DFT results

Compound & Space group & Case & Functional & Result & experiment \\
\hline
(11-20) AlTlPAs surface & #156 & 12.3 Å thick film & DFT-PBEsol & electron affinity (EA) 4.36 eV & - \\
(11-20) SrKCO$_{3}$F surface & #187 & 13.1 Å thick film & HSE06@PBE & calculated smallest valence-to-conduction band gap at the same k-point 5.335 eV & bulk SrKCO3F (P-6m2): optical gap 6.36 eV (single crystal, UV transmission cut-off wavelength) \\